crystal & symmetry & system & theory & remark & result & experiment \\
\hline
HfZr6N7 & R-3m & at 3 GPa & r2SCAN meta-GGA & - & DOS within ~0.4 eV of EF 0.319 states/eV per atom & - \\
C10H2CuF12O4 & P-1 & at 2 GPa & HSE06+D3(BJ) & - & maximum local spin moment 0.718 μ_B & - \\
Cd3Zn3SeTe5 & P2/m & - & GGA-PBEsol & - & DOS within ~0.4 eV of EF 0.374 states/eV per atom & - \\
Al4 As4 Ga1 In1 Sb2 & C2/m & - & PET-OMat-S (machine-learned potential) & - & arithmetic mean of the Voigt and Reuss shear moduli 24.73 GPa; aggregate Young's modulus Y (VRH) 65.13 GPa; Poisson's ratio from the Hill-averaged bulk and shear moduli 0.317; speed of sound (longitudinal, polycrystalline) 4.162 km/s; S-wave velocity of the polycrystalline material 2.154 km/s; θD^el 257.4 K & - \\
Ca2 Cu1 Ge2 & C2/m & +0.5% uniaxial strain along [100] & r2SCAN meta-GGA & - & longest Ge–neighbour distance in the first coordination sphere 3.254 Å; ⟨ε⊥⟩ -0.101 % & - \\
Sr8SnPbO12 & R-3 & +2% uniaxial strain along [11-20] & DD-r²SCANH & - & optical absorption threshold at 10 per micron 5.333 eV; spectral reflectance at 589 nm 8.949 %; index of refraction at 589 nm 1.854; extinction coefficient k at 589 nm 0.000; index of refraction at 193 nm 2.037; extinction coefficient k at 193 nm 0.158 & - \\
Ag2 Ta5 W1 & P-4m2 & - & MACE-MPA-0 (machine-learned potential) & - & bulk modulus B0 163 GPa & - \\
Cd1 Pb4 Te5 & I4/mmm & - & DFT-LDA & doubtful: the gap is so narrow that the bands may be crossed or inverted & calculated band-gap energy 0.14 eV & - \\
Ag1 Al1 Ge1 S4 & I-4 & - & GGA-PBEsol & - & average volume per atom 21.9 A^3/atom & - \\
Sc5Pt4Sn & P4/mmm & - & r2SCAN meta-GGA & - & ΔHf -1.17 eV atom⁻¹ & - \\
S2 Si1 & C2/c & - & GGA-PBEsol & - & average volume per atom 21.3 A^3/atom & S2 Si1 (I-42d): volume = 21.34 Å³/atom (diffraction) \\
C10H2F4O2S & P-1 & - & HSE06+D3(BJ) & - & lowest zone-center optical phonon frequency (negative if imaginary) 38.65 cm⁻¹ & - \\
Au1 Cl3 & P2_1/c & +2.25% biaxial strain in the (001) plane, other dimensions held & r²SCAN+D3(BJ) & - & calculated direct gap Eg,dir 1.535 eV & - \\
Ga2 Se2 Te1 & P1 & - & r2SCAN meta-GGA & - & average volume per atom 27.6 A^3/atom & Ga2 Se2 Te1 (I41md): volume = 28.26 Å³/atom (diffraction) \\
C8H6IN & P-1 & - & r²SCAN+D3(BJ) & - & CBM effective mass 2.71 m0 & - \\
Mn2 W1 Zn1 & P4/mmm & - & GGA-PBEsol & - & speed of sound (longitudinal, polycrystalline) 5.444 km/s; S-wave velocity of the polycrystalline material 2.957 km/s; θD^el 422.6 K & - \\
NiAuPd3In & P-6m2 & - & r2SCAN meta-GGA & - & ΔHf -0.17 eV atom⁻¹ & - \\
As2 S3 & P2_1/m & - & DFT-LDA & - & calculated band-gap energy 0.72 eV & As2 S3 (monoclinic, P21/c): band gap = 2.5 eV \\
C3H20N4O10 & Fmm2 & at 4 GPa & r²SCAN+D3(BJ) & - & lattice parameter along the a axis 6.458 Å; b-axis lattice constant 15.44 Å; lattice parameter c 10.41 Å; density 1.743 g/cm3; average nearest-neighbor distance ⟨dNN⟩ 1.089 Å; min. O–1NN distance 0.976 Å & C3H20N4O10 (Fmm2): a = 7.192, b = 15.891, c = 10.491 Å (diffraction, on the paper's own axes) \\
Cs1 I3 Mn1 & Pm-3m & - & r2SCAN meta-GGA & - & magnetization M 0.00 μ_B/atom & - \\
B1 In3 N8 Y4 & P3m1 & at 10 GPa & HSE06 hybrid DFT & - & average volume per atom 14.7 A^3/atom & - \\
Sc2 Se3 & Fddd & - & GGA-PBEsol & - & hole effective mass mh* harmonically averaged over directions 0.292 m0 & - \\
Cu5 In4 Pt1 & P3m1 & on the lattice of PtCu5Al4 & HSE06 hybrid DFT & - & DOS within ~0.2 eV of EF 0.246 states/eV per atom & - \\
Al1 Bi2 La1 O6 & R3 & - & r2SCAN meta-GGA & - & average volume per atom 14.4 A^3/atom & - \\
Mg4HgTe5 & R-3m & at 2 GPa & r2SCAN meta-GGA & - & relative volume change -3.581 % & - \\
C2 Mo2 N3 Ti3 & R3m & at 12 GPa & r2SCAN meta-GGA & - & relative volume change -3.621 % & - \\
Au4 Ba2 In1 Si3 & P-4m2 & - & HSE06 hybrid DFT & - & lowest zone-center optical phonon frequency (negative if imaginary) 41.27 cm⁻¹ & - \\
Ag5 Tl3 & C2/m & - & HSE06 hybrid DFT & doubtful: the cells may differ in a second way, such as a distortion that only some of them made, so their differences needn't come from the stated change & average volume per atom 21.4 A^3/atom & - \\
Y4Hf3 & I4/mmm & - & HSE06 hybrid DFT & doubtful: it relaxed to a cell whose proportions differ from the given one's by over 8% & DOS within ~0.2 eV of EF 0.974 states/eV per atom & - \\
Pt4 Ru5 & I4/mmm & - & HSE06 hybrid DFT & - & average volume per atom 14.0 A^3/atom & - \\
AgSbS2 & R-3m & - & GGA-PBEsol & - & ΔHf -0.19 eV atom⁻¹ & AgSbS2 (phase not stated): formation enthalpy = -103 kJ/mol (298 K, EMF) \\
Cu3Ga2Sb & P4/mmm & - & AM05 & - & ΔHf 0.09 eV atom⁻¹ & - \\